SiSSe (P2221) by MACE-MPA-0+D3(BJ) (machine-learned potential) → cell volume per atom 23.3 Å3/atom
TiNb2Ru4Al (R-3m), +1% biaxial strain in the (0001) plane by r2SCAN+D3(BJ)-ATM → cell volume per atom 14.9 Å3/atom
ZrSn2O6 (P-31m) by DFT-r2SCAN → cell volume per atom 12.3 Å3/atom
V7Cu (I4/mmm) by DFT-PBEsol → cell volume per atom 12.8 Å3/atom
Ti8AgPdZn2 (I4/mmm), +1% uniaxial strain along [001] by PET-MAD-S 1.6 (machine-learned potential) (remark: doubtful: it relaxed to a cell whose proportions differ from the given one's by over 8%) → cell volume per atom 16.4 Å3/atom
Rb2LaYO4 (P2/m) by mBEEF → cell volume per atom 18.6 Å3/atom
RuMo5Cu2 (P-6m2) by PET-OMat-S (machine-learned potential) → cell volume per atom 14.9 Å3/atom
Si5C3 (P-4m2), P = 3 GPa by N12 → cell volume per atom 10.9 Å3/atom
fergusonite LuNbO4 (C2/c) by DFT-r2SCAN → cell volume per atom 11.9 Å3/atom
SrBi2Se6 (P-31m) by DFT-PBEsol → cell volume per atom 30.8 Å3/atom
LiAlSnPbO6 (R3) by DFT-r2SCAN → cell volume per atom 11.1 Å3/atom
FrK2NbO4 (I-42m) by DFT-PBEsol → cell volume per atom 21.5 Å3/atom
Cs4RbKSb2 (P-62m) by DFT-HSE06 → cell volume per atom 52.6 Å3/atom
HfCrRuAl (F-43m), spins parallel by DFT-r2SCAN → cell volume per atom 15.5 Å3/atom
YbPt (Pm-3m) by DFT-r2SCAN (remark: doubtful) → cell volume per atom 20.3 Å3/atom; vs experiment: YbPt (Pnma): volume = 20.63 Å³/atom (diffraction)
BaPbTi2O6 (Amm2), uniaxial [010] strain of +1.6% by BLYP → cell volume per atom 14.3 Å3/atom
Co5Al2 (R-3m) by DFT-PBEsol → cell volume per atom 11.1 Å3/atom
Cu2ZnSi2 (C2/m), +1% (001) biaxial strain by HSEsol → cell volume per atom 14.6 Å3/atom
CdZnTe2 (P3m1) by DFT-HSE06 → cell volume per atom 32.1 Å3/atom
ScCu2Zn (Fm-3m) by DFT (LDA) → cell volume per atom 13.6 Å3/atom
V5S4 (I4/m), +2.4% (100) biaxial strain by DFT-PBEsol → cell volume per atom 14.1 Å3/atom; vs experiment: unstrained V5S4 (I4/m): volume = 14.47 Å³/atom (diffraction)
In5SbSe9 (P31m) by SCAN+rVV10 → cell volume per atom 26.3 Å3/atom
CuNi2AuIn2 (Cmmm) by DFT-PBEsol → cell volume per atom 16.9 Å3/atom
MnCo2 (Fd-3m) by TM → cell volume per atom 11.8 Å3/atom